{"formula": "SrNb2O5", "sg": "P21", "xc": "r²SCAN+rVV10", "formation energy [eV/atom]": -3.1}
{"formula": "MnFe3O2(PO4)2", "sg": "C2", "xc": "r²SCAN+U", "calculated band gap [eV]": 0.5}
{"formula": "Co₄Rh₅Pt", "sg": "C222₁", "xc": "r²SCAN", "largest atomic moment [μB]": 2.19, "magnetisation [T]": 1.14, "size of the spin polarisation at Fermi level [%]": 23, "lead of parallel spins over the best other order [meV per magnetic atom]": 157}
{"formula": "Ag₃As₂", "sg": "R3̄m", "xc": "r²SCAN+rVV10", "formation energy [eV/atom]": 0.2}
{"formula": "V4CrRh", "sg": "P3m1", "xc": "r²SCAN", "formation energy [eV/atom]": -0.2}
{"formula": "Sm2SiO5", "sg": "P21/c", "xc": "r²SCANh", "remark": "4f levels left out", "calculated least direct gap [eV]": 6.42}
{"formula": "AgFe₂SnC₂O₄F₁₂", "sg": "C2/m", "xc": "HSE", "calculated least direct gap [eV]": 3.41}
{"formula": "Ba₂PtSiO₆", "sg": "Pnma", "xc": "r²SCAN", "density [g/cm³]": 6.50, "energy above competing phases [meV/atom]": 45, "cohesive energy [eV/atom]": 5.59}
{"formula": "bilayer Ruddlesden-Popper Sr₃Mo₂O₇", "case": "NM calculation", "xc": "r²SCAN+rVV10", "formation energy [eV/atom]": -2.7}
{"formula": "Y₄Co₃RuO₁₄", "sg": "R3̄m", "xc": "r²SCAN+U", "formation energy [eV/atom]": -2.4}
{"formula": "Co₄Si₃", "sg": "P2₁/m", "xc": "r²SCAN", "net magnetic moment [μB/atom]": 0.4}
{"formula": "Zr4WMo3B4N4", "sg": "Pmm2", "xc": "r²SCAN", "formation energy [eV/atom]": -1.2}
{"formula": "γ-trisilicon tetranitride", "xc": "r²SCAN", "scattering efficiency of the strongest Raman line above 50 cm⁻¹ [10⁻⁹ per cm and steradian]": 22.7, "scattering efficiency of all the Raman lines above 50 cm⁻¹, longitudinal ones aside [10⁻⁹ per cm and steradian]": 49.6, "share of the strongest Raman line in the spectrum's area [%]": 46, "highest vibration at Γ, without the longitudinal shift [cm⁻¹]": 981, "lab value": "Si3N4 (P63/m): highest zone-centre phonon = 1047 cm⁻¹ (Raman)"}
{"formula": "Rb₂NiSe₃", "sg": "P2₁/m", "xc": "r²SCAN", "formation energy [eV/atom]": -0.9}
{"formula": "CuSn₃As₅", "sg": "P1", "xc": "r²SCAN+rVV10", "volume [Å³/atom]": 26}
{"formula": "Cu₂Ni₃O₅", "sg": "C2/m", "xc": "r²SCAN+U", "density [g/cm³]": 6.77, "energy above competing phases [meV/atom]": 54}